Calculated properties

[WC] L12 FePd3: net moment = 1.1 μB/atom; vs experiment: saturation moment per atom 1.147 μB (experimental moment per unit cell)
[PET-OMat-S (machine-learned potential)] S2SeTeZn4 in No. 115: elastic constant C44 = 35.57 GPa
[PBE] IrO4Pt in No. 65: volume = 11 Å³/atom
[PET-MAD-S 1.6 (machine-learned potential)] FO2Ta in No. 123, uniaxial strain ∥ [001]: -1.2%: volume = 15 Å³/atom